Calculated properties

YHfO3F (space group P2_1/c) by r2SCANh => computed least direct gap 5.88 eV, computed band gap with spin-orbit coupling 5.88 eV, density 7.27 g/cm³, energy above competing phases 35 meV/atom
CsNa2Zn3Sb3 (space group P-6m2) by HSEsol => computed least direct gap 1.10 eV, density 4.62 g/cm³
lead bismuth oxyiodide (PbBiO2I) (space group Cmcm) by hybrid DFT (HSE06) => computed least direct gap 3.39 eV, density 8.36 g/cm³, energy above competing phases -44 meV/atom
strontium carbonate (SrCO3) (space group P4_12_12) by hybrid DFT (HSE06) => computed least direct gap 7.09 eV
alpha-zinc metaphosphate (space group C2/c) by hybrid DFT (HSE06) => computed least direct gap 7.13 eV
Cs3FeO4 (space group I222) by r2SCAN+U => computed least direct gap 0.95 eV
CoAsO4 (space group P21/c) by DFT (PBE) => computed least direct gap 0.34 eV
chalcopyrite CaGeN2 by HSEsol => computed least direct gap 4.17 eV, density 4.56 g/cm³, energy above competing phases -135 meV/atom
manganese monoxide (MnO) (space group P4_2/mnm) by DFT (PBE) => computed least direct gap 0.25 eV
IrPS (space group Pmn21) by DFT (r2SCAN) => computed least direct gap 1.83 eV
Sr2BiI (space group R-3m) by hybrid DFT (HSE06) => computed least direct gap 1.56 eV
MgBe2Se3 (space group C2) by hybrid DFT (HSE06) => computed least direct gap 3.66 eV
CaZn2P2 (space group P-3m1) by hybrid DFT (HSE06) => computed least direct gap 1.92 eV
CsKCoO3 (space group P2_1/m) by r2SCANh => computed least direct gap 2.56 eV, density 3.87 g/cm³
Ba2PoO4 (space group Cmce) by hybrid DFT (HSE06) => computed least direct gap 0.99 eV
cesium sodium yttrium chloride (Cs2NaYCl6) (space group Fm-3m) by r2SCAN+rVV10 => computed least direct gap 5.60 eV
BaSrAgSb (space group F-43m) by hybrid DFT (HSE06) => computed least direct gap 0.87 eV
NaIrSbO6 (space group P2/c) by DFT (r2SCAN) => computed least direct gap 0.51 eV
LiBO2 (space group Cmc21) by hybrid DFT (HSE06) => computed least direct gap 7.06 eV; vs lab value: LiBO2 (P21/c): optical gap = 7.56 eV (vacuum-UV transmission cutoff)
Tl3VSe4 (space group I-43m) by hybrid DFT (HSE06) => computed least direct gap 2.30 eV
Rb2K4Te3 (space group I4/mmm) by hybrid DFT (HSE06) => computed least direct gap 2.84 eV
CoSi(PO4)2 (space group C2) by DFT (r2SCAN) => computed least direct gap 2.43 eV
Fe2TiSi (space group Fm-3m) by hybrid DFT (HSE06) => computed least direct gap 2.11 eV; vs lab value: Fe2TiSi (full Heusler L2_1, Fm-3m): band gap = 0.4 eV (film, 300 K, optical absorption)
alpha-cesium tin triiodide (space group Pm-3m) by hybrid DFT (HSE06) => computed least direct gap 0.76 eV, density 4.28 g/cm³, energy above competing phases 8 meV/atom